Simulation summary

According to PBEsol, the (110) surface of VWPd4 (space group P4/mmm) (3.9 Å film) has a surface energy of 2.3 J/m2.
According to r2SCAN, neutral copper in an interstitial position (Cu_i) in NbTeBr3 (space group P2/c) (40-atom cell) has a net spin moment of the cell of 1 μB and a largest spin moment on one atom of 0.670 μB.
At the r2SCAN level, CsAlBiH (space group P3m1) shows a shear modulus (Hill average) of 15.05 GPa, a Young's modulus (Hill average) of 37.44 GPa, an elastic constant C11 of 58.53 GPa, an elastic constant C12 of 17.00 GPa, an elastic constant C13 of 11.95 GPa and an elastic constant C33 of 31.80 GPa.
At the PBEsol level, ZrVN2 (space group P4/mmm) shows a volume of 10 Å³/atom.
At the N12 level, a neutral copper vacancy (V_Cu) (next to 2 Cu and 10 Ni) in Ni8Cu3 (space group C2/m) (33-atom cell, Ni-rich) (remark: doubtful: it includes the strain energy of another functional's geometry) shows a formation energy of 1.8 eV.
When Cs2CeCl6 (P-3m1) is measured, the volume is 32.48 Å³/atom (diffraction). At the OFR2 level, Cs2CeCl6 (space group P-3m1) shows a volume of 31 Å³/atom.
According to LDA, the (010) CaMg5Se6 surface (space group C2/m) (11.7 Å film) has a computed band gap of 0.9 eV.
According to PBEsol, Ba2UCoO6 (space group Fm-3m) has a bulk modulus of 130 GPa.
At the r²SCAN+SOC level, Cd substituting for Ca (16-fold site) in Ca3PdZn8 (space group C2/m) (1 in 9) (remark: doubtful: it includes the strain energy of another functional's geometry) shows a substitution energy of 0.5 eV.
According to HSE06, VAgAl2 (space group P4/mmm) has a density of states within about 0.2 eV of the Fermi level of 0.252 states/eV per atom and a mean Fermi velocity of 4.470 10⁵ m/s.
According to MACE-MPA-0 (machine-learned potential), Cu substituting for Ni (5-fold site) in YNi3Si3 (space group I4/mmm) (1 in 12) has a substitution energy of 1.0 eV.
According to optB88-vdW, the (110) rocksalt SnSe surface (10.5 Å film) has a surface energy of 0.5 J/m2.